Computed values

Ta2Mo5Co (space group No. 47) was studied in r²SCAN+rVV10, where its DOS within ~0.2 eV of EF equals 0.503 states/eV per atom, its spin polarisation in the vicinity of the Fermi level equals 4.14 % and its largest on-site spin moment equals 1.653 Bohr magnetons.

Within EAM (force field), Ti2CoCuAl4 (space group No. 166) is found to have a mean atomic volume of 16 Å3/atom.

Cu2Ge3Se5 (space group No. 166) was studied in DFT (PBEsol), where its mean atomic volume equals 19 Å3/atom.

As measured, PbTe (rock salt, Fm-3m) has a highest zone-centre phonon of 18 cm⁻¹ (5 K, optical spectroscopy). PbTe (space group No. 194) was studied in r2SCAN meta-GGA (remark: without LO-TO splitting), where its highest phonon wavenumber at q = 0 (without LO–TO splitting) equals 101 1/cm.